Simulation summary

Crystal	Symmetry	Case	experimental value	Theory	Magnetic moment [μB per atom]
cubic Mn3CuZn4 intermetallic	Im-3m, No. 229	biaxial ε∥ = -3%, (111) plane	-	GGA-PBE	0.0
orthorhombic FeCoPdNi intermetallic	Pmmm, No. 47	-	FeCoPdNi (alloy, Fm-3m): saturation moment per atom = 1.453 μB (50 K, isothermal magnetization)	GGA-PBEsol	1.4
EuMg2Bi2	P-3m1	+0.8% biaxial strain in the (0001) plane	unstrained EuMg2Bi2 (trigonal CaAl2Si2-type, P-3m1): saturation moment per atom = 1.36 μB (single crystal, 2 K, SQUID magnetometry)	DFT-LDA	1.4
trigonal magnesium silver iron fluoride (MgAgFeF6)	P321, No. 150	-	-	r²SCAN	0.6
rhombohedral iron gallium oxide (FeGaO3)	R32, No. 155	-	FeGaO3 (orthorhombic Pc2_1n, Pna21): saturation moment per atom = 0.09 μB (ceramic, 5 K, vibrating sample magnetometry)	PBEsol0	0.0
Rb2OsCl3Br3	Fmm2	on the lattice of K2OsCl3Br3	-	r²SCAN	0.2
monoclinic lithium chromium sulfide (LiCrS2)	C2/m, No. 12	-	-	r²SCAN	0.0
RuCo	Cmmm	-	-	GGA-PBE	1.2
hexagonal MnPtIn intermetallic	P63/mmc, No. 194	-	-	r²SCAN	1.4
rhombohedral Ag3Co3Sn2 intermetallic	R3m, No. 160	FM	-	DFT-LDA	0.3
hexagonal vanadium cobalt germanide (VCoGe)	P63/mmc, No. 194	with the lattice vectors of MnCoGe	-	r²SCAN	0.3
rhombohedral potassium manganese zinc fluoride (K4MnZn3F12)	R-3m, No. 166	-	-	PBE+U	0.2
tetragonal WFeZn2 intermetallic	P4/mmm, No. 123	with the lattice vectors of CrFeZn2	-	WC	0.5
MnPtNi6	Fm-3m	-	-	GGA-PBE	0.9
hexagonal CoZn intermetallic	P6/mmm, No. 191	FM	-	GGA-PBE	0.6
tetragonal Fe3Pt2Pd3 intermetallic	P-4m2, No. 115	-	-	GGA-PBE	1.3
monoclinic hafnium vanadium oxide (HfVO4)	Pc, No. 7	with the lattice vectors of HfWO4	-	GGA-PBE	0.2
cubic Ni2MnGa intermetallic	Fm-3m, No. 225	-	saturation moment per atom = 1.04 μB (L21, spontaneous magnetisation at 4.2 or 5 K)	GGA-PBE	1.0
Al2MnO4 spinel	Fd-3m, No. 227	-2.4% biaxial strain in (001), no Poisson relaxation	-	GGA-PBEsol	0.0
trigonal titanium vanadium sulfide (TiVS4)	P-3m1, No. 164	-	-	DFT-LDA	0.0
orthorhombic iron germanide (FeGe2)	Fmmm, No. 69	biaxial ε∥ = -2%, (110) plane	-	GGA-PBE	0.0
trigonal CoTi intermetallic	P-3m1, No. 164	with the lattice vectors of CoAl	-	r²SCAN	0.8
tetragonal GeNi2O4	I-42m, No. 121	-	-	GGA-PBE	0.6
tetragonal Fe2Pt3Ni3 intermetallic	P4mm, No. 99	biaxial ε∥ = -0.75%, (001) plane	-	GGA-PBEsol	1.1